Simulation summary

According to DFT (PBE), orthorhombic Nb4CN3 in Cmmm has a Debye temperature (elastic) of 649.5 K. According to DFT (PBE), ZnSnCTe in I212121 (-1% biaxial strain in the (001) plane) has a V/N of 22 Å3/atom. At the DFT (PBE) level, Mn5NiP4 in Cmc21 shows a V/N of 12 Å3/atom. According to DFT (PBEsol), orthorhombic In5P2As3 in Imm2 ((010) biaxial strain, ε = +0.75%) has a V/N of 27 Å3/atom. According to DFT (PBEsol), tetragonal magnesium hafnate in I4/mcm (remark: doubtful) has a hole eff. mass (directional harmonic avg.) of 0.738 m_0. According to MACE-MPA-0 (machine-learned potential), trigonal Mo2AlN3 in P-3m1 (P = 1.5 GPa) has a V/N of 10 Å3/atom. At the r2SCAN meta-GGA level, tetragonal FeTl2V2O8 in P4bm shows a magnetization M of 0.3 Bohr magnetons per atom. According to DFT (PBE), corundum vanadium trioxide in R-3c (remark: doubtful) has an electronic DOS in a window of about ±0.2 eV centered on the Fermi energy of 0.267 states/eV per atom and a near-E_F spin polarization of 31.30 %. At the EAM (force field) level, cubic MoW3 in Fm-3m shows a V/N of 16 Å3/atom. At the LAK level, orthorhombic TiTaRuCo5 in Pmm2 shows an electronic DOS in a window of about ±0.2 eV centered on the Fermi energy of 0.862 states/eV per atom. According to r2SCAN meta-GGA, monoclinic NaLiY2Se4 in Cm has a hole eff. mass (directional harmonic avg.) of 0.467 m_0. According to DFT (PBEsol), orthorhombic HfZrTi2O8 in Amm2 (remark: doubtful) has a CBM effective mass of 1.02 m_0. At the HSE06@PBE level, 6H-ZnS in P63mc (-3% uniaxial strain along [0001]) shows a calculated E_g (direct) of 3.142 eV. Experimentally, unstrained ZnS (6H, P63mc) has a band gap of 3.84 eV. According to PET-OMat-S+D3(BJ) (machine-learned potential), demicheleite-(Br) (bismuth sulfide bromide) in Pnma (uniaxial strain ε = +1.2% along [010]) has a V/N of 27 Å3/atom. As measured, unstrained BiSBr (Pnma) has a volume of 26.00 Å³/atom (diffraction). According to DFT (PBEsol), orthorhombic HfWCo in Fmmm ((100) biaxial strain, ε = +0.75%) has a V/N of 15 Å3/atom. At the SevenNet-0+D3(BJ) (machine-learned potential) level, Ga4Te2SeS in P3m1 shows a formation energy from the elements of -0.4 eV per atom.